Crystal & Space group & Case & Method & Volume [Å³/atom] & experimental value \\
\hline
Ga2Se3 & P61 & - & HSE06 & 25.5 & Ga2Se3 (Cc): volume = 24.56 Å³/atom (diffraction) \\
HfZrMo₂S₄Se₄ & C2/m, monoclinic & - & rev-vdW-DF2 & 20.8 & - \\
CdHg₂S₂Se & Cmc2₁, orthorhombic & - & Stillinger-Weber (force field) & 26.0 & - \\
FeCo4Pd2Pt3 & Pmm2 & at 10 GPa & EAM (force field) & 12.4 & - \\
LiYbAg₂Sb₂ & P3̄m1, trigonal & (0001) biaxial strain, ε = +3% & SevenNet-l3i5 (machine-learned potential) & 23.8 & - \\
FeRh₂Zn & P4/mmm, tetragonal & - & PET-OMat-S (machine-learned potential) & 13.7 & - \\
AgSbS₁₆F₆ & C2/c, monoclinic & at 2 GPa & PET-OMAD-S+D3(BJ) (machine-learned potential) & 18.0 & AgSbS16F6 (C2/c) at ambient pressure: volume = 21.92 Å³/atom (diffraction) \\
Hf₄ZrSe₈Te₂ & P3m1, trigonal & - & r2SCAN+rVV10 & 26.4 & - \\
C₇H₇ClO₄ & P1̄, triclinic & at 0.5 GPa & HSE06+D3(BJ) & 9.9 & C7H7ClO4 (P-1) at ambient pressure: volume = 10.36 Å³/atom (120 K, diffraction) \\
Sr₂Mo₂CP₂ & C2/m, monoclinic & - & MACE-MPA-0 (machine-learned potential) & 20.0 & - \\
In₃Bi₃Te₅Se & Cm, monoclinic & - & HISS & 34.3 & - \\
Co3Pd2 & P4/mmm & - & MACE-MPA-0 (machine-learned potential) & 12.9 & - \\